DFT results

Within MACE-MPA-0 (machine-learned potential), Al3NPAs [P3m1] is found to have a volume of 17.7 Å³ per atom. RuO4 [C2/c] (+1.5% biaxial strain in the (100) plane) was studied in DFT-LDA, where its energy relative to the unstrained cell equals 0.863 meV/atom and its mean in-plane stress, positive in tension equals 0.685 GPa. Within GGA-PBE, GaCu$_{3}$Ag$_{3}$Sb [R3m] is found to have a lattice constant a of 4.467 Å, a lattice constant c of 23.30 Å, a density of 8.735 g/cm³ and a mean distance to the nearest neighbour of 2.639 Å. Within PET-MAD-S 1.6 (machine-learned potential), B-tantalum(V) oxide is found to have a volume of 11.9 Å³ per atom. When Ta2O5 (Pmmm) is measured, the volume is 12.73 Å³/atom (diffraction). FeLiS$_{2}$O$_{8}$ [C2/m] (at p = 6 GPa) was studied in GGA-PBEsol, where its volume equals 10.0 Å³ per atom. Within DFT-LDA, MnFeBiSrO$_{6}$ [R3] (uniaxial strain ∥ [0001]: -4.5%, transverse dimensions constant) is found to have a largest spin moment on one atom of 3.705 μB. Within PW91, rock-salt hafnium(III) nitride is found to have a volume of 11.7 Å³ per atom. In the lab, it shows a volume of 11.53 Å³/atom (diffraction). Within PET-OMAD-S (machine-learned potential), ordered CdS$_{0.5}$Se$_{0.5}$ [P$\bar{4}$m2] is found to have a formation energy of -0.59 eV per atom. Within PBE+D3(BJ), ordered MoS$_{0.5}$SeTe$_{0.5}$ [P3m1] (under biaxial strain of +1.6% in the (0001) plane) is found to have a calculated band gap of 0.18 eV. Within PBE0@PBE, a freestanding sheet of CdSeMoO$_{6}$ is found to have an electron affinity of 4.25 eV. Within GGA-PBE, ordered AlSb$_{0.25}$As$_{0.75}$ [P$\bar{4}$3m] is found to have a lattice constant a of 5.859 Å, a density of 3.752 g/cm³, a mean distance to the nearest neighbour of 2.523 Å, a shortest distance from Sb to its first shell of neighbours of 2.629 Å and a longest distance from Sb to its first shell of neighbours of 2.629 Å. RuCoSi4 [P4/mmm] (at 16 GPa) was studied in GGA-PBEsol, where its calculated band gap equals 0.00 eV.